{"formula": "TaO2At", "sg": "Cmcm, no. 63", "xc": "r2SCAN shifted to the HSE06 gap with spin–orbit coupling", "refractive index for 589 nm light polarised parallel to the a-axis": 2.78, "b-axis refractive index at 589 nm": 2.88, "refractive index for 589 nm light polarised parallel to the c-axis": 2.66}
{"formula": "BaNi3Sb2", "sg": "C2/m", "xc": "r2SCAN", "mean atoms-in-molecules (AIM) charge on Ba [e]": 1.25, "mean atoms-in-molecules (AIM) charge on Ni [e]": -0.17, "mean atoms-in-molecules (AIM) charge on Sb [e]": -0.37}
{"formula": "Cu3Au3Ga2", "sg": "R32, no. 155", "xc": "r2SCAN", "modulus of the gallium nuclear quadrupole coupling e²Qq/h [MHz]": 5.94, "highest pure quadrupole resonance frequency of gallium [MHz]": 2.97}
{"formula": "Sr3PtP4", "sg": "Immm, no. 71", "xc": "r2SCAN", "plasma frequency [eV]": 1.63, "RMS Fermi velocity [×10⁵ m/s]": 3.77, "electrical resistivity times electron MFP [×10⁻¹⁶ Ω m²]": 76.4, "plasma frequency along the direction where it is lowest [eV]": 0.54, "max. plasma freq. [eV]": 2.37, "ρλ product along the best axis [×10⁻¹⁶ Ω m²]": 39.3}
{"formula": "RbICl6", "sg": "C2/c", "xc": "r2SCAN+rVV10 shifted to the HSE06 gap", "b-axis refractive index at 589 nm": 2.47, "refractive index at 589 nm at 30° to the c axis": 2.50, "index of refraction at 41° to the a-axis for a wavelength of 589 nm": 2.54}
{"formula": "Cs3Er(PO4)2", "sg": "P-3m1, no. 164", "xc": "r2SCAN shifted to the HSE06 gap", "remark": "4f levels left out", "photon energy at which the direct absorption coefficient reaches 1 μm⁻¹ [eV]": 7.17, "computed optical absorption onset relative to Eg [eV]": 0.51, "photon energy at which the direct absorption coefficient reaches 10 μm⁻¹ [eV]": 7.55, "direct optical absorption coefficient α at λ = 589 nm [per μm]": 0.00, "ideal solar conversion efficiency of a 0.5 micron thick PV cell without phonon-assisted absorption [%]": 0.0}
{"formula": "SrIn2PaI8", "sg": "P2/m, no. 10", "xc": "r2SCAN+rVV10", "computed energy gap [eV]": 1.10}
{"formula": "Nd2MoO4(SeO3)2", "sg": "P-1, no. 2", "xc": "r2SCAN", "mean Nd Bader volume [Å^3]": 16.2, "mean Mo Bader volume [Å^3]": 10.5, "mean Se Bader volume [Å^3]": 14.3, "mean O Bader volume [Å^3]": 14.8}
{"formula": "VOF3", "sg": "Cm", "measured": "VOF3 (P21/c): volume 13.02 Å³/atom (183 K, diffraction)", "xc": "r2SCAN+rVV10", "cell volume per atom [Å³/atom]": 12.1}
{"formula": "Tl3Ba2PaO6", "sg": "C2/m", "xc": "r2SCAN", "effective mass of electrons [m_e]": 0.64}
{"formula": "CaCu8As4", "sg": "I4/m, no. 87", "xc": "r2SCAN", "bulk modulus B [GPa]": 86}
{"formula": "Ca3Cu2Zn2As4", "sg": "P-3m1, no. 164", "xc": "r2SCAN", "mean atoms-in-molecules (AIM) charge on Ca [e]": 1.44, "mean atoms-in-molecules (AIM) charge on Cu [e]": -0.14, "mean atoms-in-molecules (AIM) charge on Zn [e]": 0.56, "mean atoms-in-molecules (AIM) charge on As [e]": -1.29}